DFT results

* AuAg, (11-20) film, approximately 7 Å thick, with Cu on the outermost Ag sites: DFT (PBEsol) E_vac − EF 4.94 eV
* (11-20)-oriented hexagonal MoN surface (P63/mmc), 4.3 Å slab: AM05 E_vac − EF 3.82 eV; vs lab value: MoN (phase not stated): work function = 5.33 eV (capacitor top electrode material)
* In3AsP2 (P4mm), (110) surface, 8.5 Å film: DFT (PBE) E_vac − EF 4.31 eV
* CrNbSe4, sheet: DFT (PBEsol) E_vac − EF 5.08 eV
* (10-10)-oriented hexagonal NaHg2 surface (P6/mmm), 13.5 Å slab: DFT (r2SCAN) E_vac − EF 3.79 eV
* (110)-oriented B2 RuAl surface, 12.6 Å slab: DFT (PBE) E_vac − EF 4.84 eV
* (100)-oriented tetragonal ThPt2Si2 surface (P4/nmm), 6.4 Å slab: DFT (r2SCAN) E_vac − EF 4.17 eV
* (311)-oriented fcc Cu surface, 10.8 Å slab: DFT (r2SCAN) E_vac − EF 4.43 eV; vs lab value: work function = 4.42 eV ((311) face)
* 2H-TaS2, sheet, 2 layers thick: DFT (PBEsol) E_vac − EF 5.99 eV; vs lab value: TaS2 (P63/mmc): work function = 5.6 eV
* (11-20)-oriented hexagonal TaNbP2 surface (P-6m2), 4.9 Å slab: DFT (PBE) E_vac − EF 4.19 eV
* (001)-oriented orthorhombic NbPSe surface (Immm), 18.6 Å slab: DFT (PBEsol) E_vac − EF 4.98 eV
* (110)-oriented cubic In surface (Im-3m), 15.7 Å slab: PW91 E_vac − EF 3.98 eV; vs lab value: In (tetragonal, I4/mmm): work function = 4.12 eV
* CsCl-type LaZn (Pm-3m), (110) surface, 5.3 Å film: DFT (r2SCAN) E_vac − EF 2.88 eV
* (010)-oriented orthorhombic HfMo surface (Cmmm), 12.3 Å slab: DFT (PBE) E_vac − EF 4.03 eV
* K, (0001) film, approximately 8 Å thick, with Na on the outermost K sites: PBE+SOC E_vac − EF 2.65 eV
* rhombohedral CuScAsCl (R3m), sheet, 1 layer thick: DFT (r2SCAN) (remark: doubtful) E_vac − EF 3.64 eV
* NiGe, (001) film, approximately 9 Å thick, with Si on the outermost Ge sites: DFT (PBEsol) E_vac − EF 4.45 eV
* (110)-oriented orthorhombic Hf2Ni3Si4 surface (Cmce), 7.2 Å slab: DFT (PBEsol) E_vac − EF 4.48 eV
* FeB-type MnB (Pnma), (001) surface, 6.2 Å film: DFT (LDA) E_vac − EF 4.86 eV
* TaCo3 (R-3m), (0001) surface, 10.3 Å film: DFT (r2SCAN) E_vac − EF 4.86 eV
* Cu2GaAl2 (P3m1), (11-20) surface, 4.1 Å film: rev-vdW-DF2 E_vac − EF 4.53 eV
* (11-20)-oriented trigonal ZrTiNbN3 surface (P3m1), 7.7 Å slab: DFT (PBEsol) E_vac − EF 3.21 eV
* BiSbSeTe2, Zn(Sb) in a sheet, doped with 25% zinc: DFT (PBE) (remark: doubtful) E_vac − EF 5.36 eV
* (10-11)-oriented rhombohedral Ag surface (R-3m), 12.3 Å slab: PW91 E_vac − EF 4.31 eV; vs lab value: Ag (Fm-3m): work function = 4.6 eV
* Nb2AsP (Imm2), (010) surface, 5.2 Å film: DFT (PBE) E_vac − EF 4.40 eV
* (110)-oriented tetragonal Nb2CN surface (P4/mmm), 8.8 Å slab: DFT (LDA) E_vac − EF 3.78 eV
* (110)-oriented tetragonal ZnCdO2 surface (P4/mmm), 4.6 Å slab: DFT (PBE) E_vac − EF 4.84 eV
* WGeSi (P4/nmm), (100) surface, 8.1 Å film: DFT (PBE) E_vac − EF 4.77 eV
* (010)-oriented monoclinic PtPdSi2 surface (P21/m), 7.1 Å slab: DFT (LDA) E_vac − EF 5.06 eV
* (001)-oriented C38-type MnAlGe surface, 17.5 Å slab: DFT (r2SCAN) (remark: doubtful) E_vac − EF 4.60 eV
* (100)-oriented orthorhombic TiNiSi surface (Pnma), 6.1 Å slab: DFT (PBE) E_vac − EF 4.64 eV
* (10-10)-oriented hexagonal WN surface (P63/mmc), 7.3 Å slab: DFT (PBE) E_vac − EF 4.64 eV; vs lab value: WN (phase not stated): work function = 5 eV (capacitor top electrode material)